Simulation summary

According to LDA, o-HfO2 (space group Pca21) (+1.5% biaxial strain in (001), no Poisson relaxation) has a strain energy of 8.586 meV per atom and a direction-averaged in-plane stress σip (positive for tension) of 8.248 GPa.

According to GGA-PBEsol, Hf2Ti2CrN5 (space group Imm2) (remark: doubtful) has a highest spin moment of any atom of 1.970 Bohr magnetons.

According to PET-OMat-S (machine-learned potential), Sn2C3Si3 (space group Cm) (under uniaxial strain of +2.25% in the [001] direction) has an atomic volume of 15.7 Å^3/atom.

According to GGA-PBEsol, MnWO4 (space group Cmmm) (spins antiparallel between neighbouring (001) planes) has an electronic density of states near the Fermi level (within about 0.4 eV) of 0.404 states/eV per atom, a highest spin moment of any atom of 3.628 Bohr magnetons and an energy relative to the FM-initialized state of -11.88 meV per Mn atom. In the lab, MnWO4 (P2/c) shows an ordered moment of 4.6 μB (for Mn, at a low temperature, by neutron powder diffraction, on a polycrystal).